First-principles data

| formula | symmetry | system | experiment | functional | volume per atom [Å³/atom] |
|---|---|---|---|---|---|
| GeSc2Te4 | I-4m2 | - | - | PET-MAD-S 1.6 (machine-learned potential) | 29.5 |
| Pb2HfTiO6 | Pmm2 | -0.75% uniaxial strain parallel to [010] | - | MACE-MPA-0 (machine-learned potential) | 14.0 |
| MoIr | R-3m | - | MoIr (Pmma): volume = 14.64 Å³/atom (diffraction) | PBEsol | 14.6 |
| Hf3ZrO8 | P-42m | +2.4% biaxial strain in the (001) plane | - | CHGNet 0.3.0 (machine-learned potential) | 11.8 |
| orthorhombic argentic fluoride | - | - | volume = 13.80 Å³/atom (diffraction) | PBE+D3(BJ) | 14.4 |
| Gd2Fe2CoSi9 | Cmcm | - | - | PBE+U | 14.5 |
| NbP (niobium monophosphide) | I41md | ε_biax = +3% in the (110) plane | - | AM05 | 16.2 |
| NbMoGe2Si2 | F222 | -2.25% uniaxial strain parallel to [100] | - | LDA | 14.2 |
| SrFePt | Imma | - | - | PBE | 19.8 |
| Ba2FeMoSe6 | I4/m | pressure: 4.5 GPa | - | MACE-MPA-0 (machine-learned potential) | 24.0 |
| fcc aluminium | - | - | volume = 16.41 Å³/atom (diffraction) | SCAN | 16.1 |
| Ta2Nb2MoWN6 | P-6 | - | - | PBE | 11.3 |